chromium niobate (CrNbO4) (No. 65) / DFT (LDA) / net magnetic moment μ: 0.49 Bohr magnetons per atom
monoclinic lithium carbonate, +1.6% equibiaxial strain in (001) / DFT-PBEsol / theoretical min. direct gap: 5.051 eV [measured: unstrained Li2CO3 (C2/c): optical gap = 7.5 eV (roughly, between 7.1 and 7.6 eV by the onset's assumed shape, at 295 K, by reflection electron energy loss spectroscopy)]
ordered In0.5Al0.5Sn2P (No. 187) / DFT-PBEsol / volume: 23.3 Å^3/atom
ordered CsPbBr1.5I1.5 (No. 65) / DFT-PBEsol / longest Br–neighbour distance in the first coordination sphere: 2.990 Å
EuMg2Bi2 (No. 164), +2.4% equibiaxial strain in (0001) / DFT (LDA) / net magnetic moment μ: 1.40 Bohr magnetons per atom [measured: unstrained EuMg2Bi2 (trigonal CaAl2Si2-type, P-3m1): saturation moment per atom = 1.36 μB (single crystal, 2 K, SQUID magnetometry)]
Ag6InSi (No. 123), +1.5% equibiaxial strain in (001) / DFT-r2SCAN / density of states N(E) averaged over approximately EF ± 0.2 eV: 0.298 states/eV per atom / strain energy Es: 1.558 meV/atom / average in-plane stress (tensile positive): 0.950 GPa
Ru3Ga4 (C2/m), +0.5% biaxial strain in the (100) plane / DFT-PBEsol / longest Ga–neighbour distance in the first coordination sphere: 2.895 Å / strain perpendicular to the (100) plane: -0.717 %
indium monotelluride (InTe) (No. 140), +2% equibiaxial strain in (001) / DFT (LDA) / softest optical mode frequency at q = 0 (negative if unstable): -41.18 cm-1
Cd3In2SnO8 (No. 8), ε_biax = +1.6% in the (010) plane, all other strains zero / SevenNet-l3i5+D3(BJ) (machine-learned potential) / strain energy Es: 5.346 meV/atom / average in-plane stress (tensile positive): 3.428 GPa
ordered Mg0.25Cd0.25Zn0.5O (No. 38), uniaxial strain ε = +0.75% along [010] / PBE+D4 / theoretical min. direct gap: 0.707 eV
fcc indium / DFT-PBE / bulk modulus B: 35 GPa [measured: In (fct, I4/mmm): bulk modulus = 41.1 GPa]
HfTiO4 (C2/m), -3% uniaxial strain along [010] / DFT-PBEsol / longest Ti–neighbour distance in the first coordination sphere: 2.125 Å / average lateral strain: 1.009 %
Hf3V2N5 (No. 166), +1% equibiaxial strain in (0001) / SevenNet-0 (machine-learned potential) / strain energy Es: 1.748 meV/atom / average in-plane stress (tensile positive): 2.762 GPa
IrCuAl6 (No. 187) / RPBE / volume: 15.9 Å^3/atom
BiSb7Te12 (No. 160), ε_biax = +2% in the (0001) plane, all other strains zero / PBE+D3(BJ) / average nearest-neighbor distance: 3.057 Å / shortest Bi–neighbor distance in the first coordination shell: 3.109 Å / longest Bi–neighbour distance in the first coordination sphere: 3.217 Å
SrIn2P2 (No. 194), uniaxial strain ε = +1.5% along [0001] / HSE06@PBE / theoretical min. direct gap: 1.092 eV
Pt3NiAl4 (R3), +0.5% biaxial strain in the (0001) plane / DFT (LDA) / volume: 13.7 Å^3/atom
PdNiGe2 (Pmn21), +0.75% biaxial strain in the (001) plane / DFT-PBEsol / unit cell dimension a: 3.536 Å / lattice constant b: 5.582 Å / c-axis lattice parameter: 5.938 Å / crystal density: 8.795 g/cm3 / average nearest-neighbor distance: 2.410 Å / shortest Ni–neighbor distance in the first coordination shell: 2.416 Å
NiHfO3 (No. 161) / DFT-r2SCAN / crystal density: 8.550 g/cm3 / average nearest-neighbor distance: 2.029 Å / unit cell dimension a: 5.185 Å / c-axis lattice parameter: 14.27 Å / mean distance between the hafnium site and the 6 closest atoms: 2.086 Å
ordered Ge0.125Si0.875 (No. 215) / DFT (LDA) / Hill-averaged shear modulus GH: 61.84 GPa / VRH Young's modulus: 152.2 GPa / elastic modulus C11: 156.7 GPa / elastic modulus C12: 62.71 GPa / elastic modulus C44: 74.32 GPa
B2PN (No. 115) / DFT-HSE06 / theoretical min. direct gap: 1.396 eV
ZrTi3VN5 (No. 107) / RPBE / net magnetic moment μ: 0.10 Bohr magnetons per atom
TaTiO4 (No. 113) / DFT-PBEsol / volume: 11.1 Å^3/atom
La2ScAlO6 (No. 123), fixed La2FeAlO6 cell / DFT-PBE / theoretical min. direct gap: 2.903 eV